First-principles data

Calculations on SnTe [Fm-3m] (on the lattice of GeTe) with DFT (PBE) yield a Voigt–Reuss–Hill shear modulus of 34.05 GPa, an E_VRH of 90.53 GPa, an elastic constant C11 of 237.5 GPa, an elastic constant C12 of 13.83 GPa, an elastic constant C44 of 10.79 GPa and a Poisson's ratio νH in the Hill approximation of 0.329.
In experiments on MnTe (NiAs type, P63/mmc), the smallest direct gap is 1.3 eV (approximate). Calculations on MnTe [P63/mmc] with DFT (r2SCAN) (remark: doubtful: the gap is so narrow that the bands may be crossed or inverted) yield a calculated smallest direct gap of 0.750 eV.
Calculations on CdMnTe2 [Cm] (+3% uniaxial strain along [100]) with SevenNet-l3i5 (machine-learned potential) yield an average volume per atom of 34 A^3/atom.
With DFT (PBE), we obtain for beta-Ge3N4 [P63/m] (-1.5% biaxial strain in the (0001) plane, other dimensions held) a calculated smallest direct gap of 2.106 eV.
With DFT (PBEsol), we obtain for MoAg [Cmmm] a cell length a of 3.346 Å, a b lattice parameter of 4.062 Å, a c of 4.639 Å, a crystal density of 10.74 g/cm3 and a mean distance to the closest neighbouring atom of 2.631 Å.
As measured, Sc (P63/mmc) at ambient pressure has a highest zone-centre phonon of 230.5 cm⁻¹ (inelastic neutron scattering). With DFT (PBE), we obtain for hcp Sc [No. 194] (under 1.5 GPa) (remark: without LO-TO splitting) a top zone-centre optical mode of 235 cm⁻¹.
With DFT (PBEsol), we obtain for a sheet of MgHgBr4 a mean distance to the closest neighbouring atom of 2.704 Å, a thickness between the outermost atoms of 3.128 Å, a cell length a of 3.912 Å, a b lattice parameter of 6.831 Å and an average Hg-site bond length (6 nearest neighbors) of 2.804 Å.
With MS2, we obtain for HfZr2SiO8 [C2/m] (-2% uniaxial strain along [100]) a hole effective mass (harmonic mean over directions) of 2.612 m_0, a strain energy Es of 2.209 meV per atom and a uniaxial tensile stress (negative in compression) of -2.898 GPa.